Cd3S5SeZn3 (P3m1, no. 156)
functional: GGA-PBEsol
volume: 22.4 Å³ per atom

BaCu2Mg (C2/m, no. 12)
functional: PET-OMAD-S (machine-learned potential)
volume: 24.2 Å³ per atom

post-perovskite magnesium metagermanate
functional: MS0
volume: 9.1 Å³ per atom
experiment: MgGeO3 (C2/c): volume = 10.88 Å³/atom (293 K, diffraction)

CGeSnV (Cc, no. 9), at 5 GPa
functional: PET-OMAD-S (machine-learned potential)
volume: 14.4 Å³ per atom

magnesium gallium selenide (MgGa2Se4) (P-42m, no. 111)
functional: HSE
volume: 25.6 Å³ per atom

BaGa3Mg (F222, no. 22)
functional: PET-OMAD-S (machine-learned potential)
volume: 23.1 Å³ per atom

AlBP2 (P3m1, no. 156)
functional: LC-ωPBE
volume: 15.4 Å³ per atom

SSeSn2Te2 (P3m1, no. 156), +1% biaxial strain in the (0001) plane
functional: rVV10
remark: doubtful: it relaxed to a cell whose proportions differ from the given one's by over 8%
volume: 28.7 Å³ per atom

FePd3Zn2 (P4/mmm, no. 123)
functional: GGA-PBEsol
volume: 13.6 Å³ per atom

wurtzite cadmium selenide, -1% biaxial strain in the (10-10) plane
functional: Stillinger-Weber (force field)
volume: 27.3 Å³ per atom
experiment: unstrained CdSe (P63mc): volume = 28.05 Å³/atom (diffraction)

GeNiPtSi (Pmm2, no. 25)
functional: HSE
volume: 13.7 Å³ per atom

In4N3Sb (Pm, no. 6)
functional: GAM
volume: 20.9 Å³ per atom

CsLiCdTe2 (I-4m2)
functional: PBEsol+D3(BJ)
volume: 30.3 Å³ per atom

InZrF5 (Imm2)
functional: GGA-PBEsol
volume: 21.3 Å³ per atom

Pd4Pt4Ag (I4/mmm)
functional: BEEF-vdW
volume: 16.0 Å³ per atom

Ag2PSe4 (I-42m)
functional: r²SCAN
volume: 27.4 Å³ per atom

AsMg2P3Sn2 (C2, no. 5)
functional: HSE
volume: 25.6 Å³ per atom

vanadium ditelluride (VTe2) (P-3m1, no. 164)
functional: LDA
remark: doubtful
volume: 22.9 Å³ per atom
experiment: VTe2 (C2/m): volume = 24.47 Å³/atom (diffraction)

Pb4S2SeTe (P4mm, no. 99)
functional: r²SCAN
volume: 30.0 Å³ per atom

BaZrSe2 (P63/mmc)
functional: SevenNet-l3i5 (machine-learned potential)
volume: 26.7 Å³ per atom

NaBaAgSnTe4 (I-4)
functional: r²SCAN
volume: 35.8 Å³ per atom

C2GeO4 (C2/c, no. 15)
functional: LDA
volume: 12.1 Å³ per atom

AgCl6KSb (C2, no. 5)
functional: r²SCAN
volume: 30.6 Å³ per atom

Ta2TiB6 (P6/mmm)
functional: SCAN
volume: 8.8 Å³ per atom